Calculated properties

With r2SCAN+rVV10, we obtain for Ni2P2S3Se3 (R3) a lattice constant a of 5.974 Å, a lattice constant c of 19.33 Å, a density of 4.273 g/cm³ and a mean distance to the nearest neighbour of 2.182 Å. Calculations on tetragonal gamma-lithium aluminium oxide (biaxial ε_∥ = +0.5%, (001) plane) with PBEsol yield a lattice constant a of 5.199 Å, a lattice constant c of 6.239 Å, a density of 2.596 g/cm³, a mean distance to the nearest neighbour of 1.809 Å, a shortest distance from Al to its first shell of neighbours of 1.764 Å and a longest distance from Al to its first shell of neighbours of 1.777 Å. As measured, unstrained LiAlO2 (gamma, tetragonal, P41212) has a = 5.159, c = 6.27 Å (345 K, powder neutron diffraction). As measured, unstrained LiAlO2 (γ, P41212) has a density of 2.55 g/cm³. With PBE, we obtain for tungsten dinitride (Fd-3m) a lattice constant a of 8.575 Å, a density of 4.463 g/cm³, a mean distance to the nearest neighbour of 1.857 Å, a shortest distance from W to its first shell of neighbours of 1.857 Å and a longest distance from W to its first shell of neighbours of 1.857 Å. When WN2 (phase not stated) is measured, the density is 7.7 g/cm³ (298 K). With PBEsol, we obtain for spinel-type AlFe2O4 a lattice constant a of 8.248 Å, a density of 4.799 g/cm³ and a mean distance to the nearest neighbour of 1.866 Å. Experiment gives it a = 8.31 Å (powder XRD). With PBEsol, we obtain for rock-salt columbium carbide (biaxial ε_∥ = -3%, (111) plane) a lattice constant a of 4.395 Å, a density of 8.223 g/cm³, a mean distance to the nearest neighbour of 2.198 Å, a shortest distance from C to its first shell of neighbours of 2.198 Å, a longest distance from C to its first shell of neighbours of 2.198 Å and a strain normal to the (111) plane of 2.331 %. Experiment gives unstrained NbC (cubic, Fm-3m) a density of 7.82 g/cm³ (theoretical (fully dense)). Experiment gives unstrained NbC (rock salt, Fm-3m) a = 4.477 Å. Calculations on Al4B4N4As3P (P-6m2) (biaxial ε_∥ = +4.5%, (0001) plane) with PBE+D3(BJ) yield a lattice constant a of 6.741 Å, a lattice constant c of 6.459 Å, a density of 3.024 g/cm³, a mean distance to the nearest neighbour of 1.931 Å, a shortest distance from As to its first shell of neighbours of 1.949 Å and a longest distance from As to its first shell of neighbours of 1.975 Å. Calculations on Ge3SSeTe (P3m1) (biaxial ε_∥ = -0.75%, (11-20) plane) with PBE yield a lattice constant a of 3.991 Å, a lattice constant c of 10.34 Å, a density of 5.285 g/cm³, a mean distance to the nearest neighbour of 2.683 Å, a shortest distance from Se to its first shell of neighbours of 2.673 Å and a strain normal to the (11-20) plane of 0.368 %. Calculations on Cd2Zn2SeTe3 (R3m) (biaxial ε_∥ = -2.4%, (0001) plane) with PBE yield a lattice constant a of 4.344 Å, a lattice constant c of 44.42 Å, a density of 5.608 g/cm³, a mean distance to the nearest neighbour of 2.635 Å, a shortest distance from Cd to its first shell of neighbours of 2.677 Å and a longest distance from Cd to its first shell of neighbours of 2.858 Å.